Computed values

Ta₂NiSi₂ in Immm; r²SCAN+rVV10; cell volume per atom 13.8 A^3/atom
MgNbZn₂ in Fm3̄m; HSE12; cell volume per atom 16.3 A^3/atom
molybdenum triboride in R3̄m, (0001) in-plane biaxial strain of +2.4%, no out-of-plane cell relaxation; HSE12s; lowest zone-centre optic mode frequency (negative when imaginary) 248.8 cm^-1
Li₂BiSbO₄ in P2/m; r2SCAN meta-GGA; lowest zone-centre optic mode frequency (negative when imaginary) -314.0 cm^-1; direction-averaged optical dielectric constant 5.968; directionally averaged long-wavelength refractive index 2.443
silica in C222₁, under 6 GPa; GGA-PBEsol (remark: doubtful: two programs disagree under PBEsol); isotropic aggregate V_P 5.349 km/s; polycrystalline transverse sound velocity 2.840 km/s; Debye temperature from elastic constants 408.2 K; vs expt.: SiO2 (amorphous) at ambient pressure: longitudinal speed of sound = 5.93 km/s, transverse speed of sound = 3.76 km/s; SiO2 (α, P3121) at ambient pressure: Debye temperature = 572 K (calorimetric, from low-temperature specific heat)
CaCdSi in Cmcm; r²SCAN+rVV10; cell volume per atom 23.1 A^3/atom
GaAl₃As₂BiSb in Cm; r2SCAN meta-GGA; theoretical density 4.934 g/cm³; mean NN distance 2.526 Å; a-axis length 14.03 Å; b lattice parameter 4.214 Å; cell length c 7.296 Å; lattice angle β of the conventional cell 99.98 degrees
Sc₈SiC₅ in I4̄; PET-OMat-S (machine-learned potential); cell volume per atom 15.7 A^3/atom
CuInTe2 in I-42d, -3% uniaxial strain along [100]; HSE06 hybrid DFT; calculated E_g 0.96 eV; vs expt.: unstrained CuInTe2 (chalcopyrite, I-42d): band gap = 1.01 eV
TiCu2 in Cmcm; PBEsol+DMFT; maximum long-time d-shell magnetic moment in the paramagnetic phase 0.318 μB; largest instantaneous d-shell magnetic moment 1.694 μB; quasiparticle mass enhancement factor m*/m_b 1.371
2H delafossite silver aluminate; r2SCAN meta-GGA (remark: without LO-TO splitting); highest optical phonon frequency at Γ 807 cm^-1; vs expt.: AgAlO2 (3-layer polytype, R-3m): highest zone-centre phonon = 711 cm⁻¹ (powder, Raman)
TaSe₂F in Imma; SevenNet-0 (machine-learned potential); K_0 62 GPa